Calculated properties

crystal  symmetry  case  functional  remark  result  measured
MoPtS4  C2/m  -  GFN1-xTB (tight binding)  doubtful: it relaxed to a cell whose proportions differ from the given one's by over 8%  lowest q = 0 optical phonon frequency ν_opt (minus sign if imaginary) -192.2 cm^-1  -
gamma-silicon nitride  Fd-3m  -  PBE+D4  -  calculated E_g 3.3 eV  band gap 4.8 eV (cubic spinel, powder, soft X-ray absorption and emission spectroscopy)
In2 N1 P1  P-4m2  -  revPBE  -  elastic tensor component C44 43.59 GPa  -
ordered Si0.5Ge0.5  P6_3/mmc  -  GFN1-xTB (tight binding)  -  density of states within about 0.2 eV of the Fermi energy 0.493 states/eV per atom; mean magnitude of the group velocity on the Fermi surface 6.287 10⁵ m/s; Hill-averaged shear modulus G_H 34.34 GPa; isotropic Young's modulus in the Voigt–Reuss–Hill (VRH) scheme 92.83 GPa; structural energy difference relative to the Imm2 form 376.9 meV/atom  -
Lu2TaNbO8  P2  -  MACE-MPA-0+D3(BJ) (machine-learned potential)  -  atomic volume 12 Å^3/atom  -
Ge3 Pt4  C2/m  -  PW91  doubtful: it includes the strain energy of another functional's geometry  formation energy -0.2 eV per atom  -
Pt3PdSi4  Pm  on the lattice of Pt3NiSi4  PBEsol  -  density of states within about 0.2 eV of the Fermi energy 0.220 states/eV per atom  -
I1 P1 Zn2  R3m  -  PBEsol  -  unit cell dimension a 4.030 angstrom; lattice parameter c 21.43 angstrom; crystal density 4.772 g/cm^3; mean nearest-neighbor separation 2.393 angstrom; minimum distance from Zn to its nearest neighbors 2.248 angstrom; longest Zn–X distance (X = first-shell neighbor) 2.328 angstrom  -